Simulation summary

formula & space group & system & measured & method & remark & result \\
\hline
MgSiO$_{3}$ & C2/m & (100)-oriented surface, thickness t = 10.4 Å & - & DFT-PBE & - & nearest-neighbor distance averaged over all atoms 1.785 Å; z$_{max}$ − z$_{min}$ of the slab's atomic positions 9.286 Å; shortest interatomic distance 1.629 Å \\
ordered Cd$_{0.5}$Hg$_{0.5}$S$_{0.5}$Te$_{0.5}$ & P3m1 & (11$\bar{2}$0)-oriented surface, thickness t = 8.7 Å & - & LAK & - & electron affinity 4.2 eV \\
WC-type NbN & P$\bar{6}$m2 & (11$\bar{2}$0)-oriented surface, thickness t = 5.9 Å & NbN (phase not stated): work function = 3.92 eV & DFT-PBE & - & workfunction 4.0 eV \\
TiMoGe$_{2}$ & P$\bar{6}$m2 & (010)-oriented surface, thickness t = 4.5 Å & - & DFT (r2SCAN) & - & N(E) within ~0.2 eV of E$_{F}$ 0.932 states/eV per atom \\
Be$_{2}$YNbSi$_{2}$ & P$\bar{3}$m1 & - & - & DFT (r2SCAN) & - & formation energy from the elements -0.6 eV/atom \\
Au & - & (001) thin film, ~12 Å thick & - & DFT (r2SCAN) & - & N(E) within ~0.2 eV of E$_{F}$ 0.273 states/eV per atom \\
L12 Au3Ag & Pm-3m & (111) surface, 4.7 Å film & - & DFT (r2SCAN) & - & nearest-neighbor distance averaged over all atoms 2.906 Å; z$_{max}$ − z$_{min}$ of the slab's atomic positions 2.452 Å; shortest interatomic distance 2.904 Å \\
HfN & P6$_{3}$/mmc & - & - & DFT-PBEsol & doubtful & mean carrier speed at the Fermi energy 5.122 10⁵ m/s \\
Cd3S2Se & Cm & - & - & DFT-PBEsol & - & a 15.43 Å; b 4.183 Å; lattice constant c 9.944 Å \\
SnPS$_{3}$ & R$\bar{3}$ & freestanding sheet, N = 2 layers & - & SCAN & - & valence band maximum below the vacuum level 5.9 eV \\
ZnZrO$_{3}$ & C2/m & - & - & DFT-PBE & - & bulk elastic modulus 125 GPa \\
ordered W$_{0.5}$Mo$_{0.5}$GeSi & Cmmm & (100)-oriented surface, thickness t = 4.7 Å & - & DFT-PBE & - & workfunction 4.6 eV \\
LiAlH$_{4}$ & P$\bar{4}$3m & (110)-oriented surface, thickness t = 11.3 Å & - & DFT (LDA) & doubtful: it includes the strain energy of another functional's geometry & surface energy σ 0.2 J m-2 \\
PtS & P4$_{2}$/mmc & - & formation enthalpy = -81.6 kJ/mol (cooperite) & DFT (r2SCAN) & doubtful: it includes the strain energy of another functional's geometry & formation energy from the elements -0.5 eV/atom \\
GeSiN$_{2}$O & P2$_{1}$ & (001)-oriented surface, thickness t = 9.6 Å & - & DFT (r2SCAN) & - & electron affinity 3.6 eV \\
C11b Hf$_{2}$Cu & - & - & - & DFT (LDA) & - & N(E) within ~0.2 eV of E$_{F}$ 0.493 states/eV per atom; mean carrier speed at the Fermi energy 4.416 10⁵ m/s \\
GaScAlBN$_{4}$ & Aem2 & - & - & rev-vdW-DF2 & doubtful: it includes the strain energy of another functional's geometry & E$_{mix}$ (ref. GaAl$_{2}$BN$_{4}$ and GaSc$_{2}$BN$_{4}$, both Aem2) 51.75 meV/atom \\
Nb$_{2}$CN & R$\bar{3}$m & neutral $\mathrm{V_{N}}$, 28-atom simulation cell & - & DFT-PBEsol & - & N(E) within ~0.4 eV of E$_{F}$ 0.341 states/eV per atom \\
Pt7PdGeSi7 & Pm & neutral Ge-on-Pt antisite (site 3 of 5), 32-atom cell & - & DFT-PBEsol & - & N(E) within ~0.4 eV of E$_{F}$ 0.286 states/eV per atom \\
rock-salt ZrN & - & (110)-oriented surface, thickness t = 6.5 Å & - & DFT-PBE & - & N(E) within ~0.2 eV of E$_{F}$ 0.494 states/eV per atom \\
InGaO3 & P63/mmc & Cd substituting for Ga, 1 in 6 & - & DFT-PBE & - & total spin moment per cell 1 Bohr magnetons; maximum atom-resolved spin moment 0.141 Bohr magnetons \\
TiVO3 & R-3 & - & - & DFT-PBEsol & - & maximum atom-resolved spin moment 1.517 Bohr magnetons \\
TiPtSe$_{3}$Te & - & $\mathrm{As_{Te}}$ in a sheet, with 12.5% arsenic & - & DFT-PBE & - & N(E) within ~0.4 eV of E$_{F}$ 0.244 states/eV per atom \\
ScInN2 & R-3m & - & - & RPBE & - & calculated largest energy gap near the Fermi level 1.935 eV; calculated gap between the highest occupied and lowest unoccupied levels 1.935 eV \\
Hf$_{5}$ZrC$_{6}$ & C2/m & - & - & DFT-PBEsol & - & a 16.96 Å; b 3.265 Å; lattice constant c 5.652 Å \\
NiFePdCo & P31m & - & - & PET-OMat-S (machine-learned potential) & - & formation energy from the elements 0.0 eV/atom \\
ZrNbZn$_{2}$ & Amm2 & (010)-oriented surface, thickness t = 7.9 Å & - & DFT (r2SCAN) & doubtful: it includes the strain energy of another functional's geometry & surface energy σ 1.8 J m-2 \\
ordered W$_{0.75}$Mo$_{0.25}$S$_{1.75}$Se$_{0.25}$ & P3m1 & neutral $\mathrm{V_{Mo}}$, 48-atom host supercell, chemical potentials taken from the elemental phases & - & MACE-MPA-0 (machine-learned potential) & doubtful: it includes the strain energy of another functional's geometry & E$_{form}$ 5.2 eV \\
α′-CoFe & - & (110)-oriented surface, thickness t = 8.0 Å & - & DFT-PBE & - & N(E) within ~0.2 eV of E$_{F}$ 0.687 states/eV per atom; spin polarisation of the electronic states near the Fermi level -55.35 %; maximum atom-resolved spin moment 2.912 Bohr magnetons \\
KLaO2 & R-3m & Ba substituting for La, 1 in 7 & - & DFT (r2SCAN) & - & total spin moment per cell 1 Bohr magnetons; maximum atom-resolved spin moment 0.115 Bohr magnetons \\
ordered GaP$_{0.4}$As$_{0.6}$ & R3m & (11$\bar{2}$0)-oriented surface, thickness t = 4.0 Å & bulk GaP0.4As0.6 (alloy, F-43m): band gap = 1.91 eV (300 K) & DFT (LDA) & - & calculated lowest direct bandgap 1.820 eV \\
La2Y2N3F3 & Pm & - & - & hybrid DFT (HSE06) & - & calculated largest energy gap near the Fermi level 2.254 eV; calculated gap between the highest occupied and lowest unoccupied levels 2.254 eV \\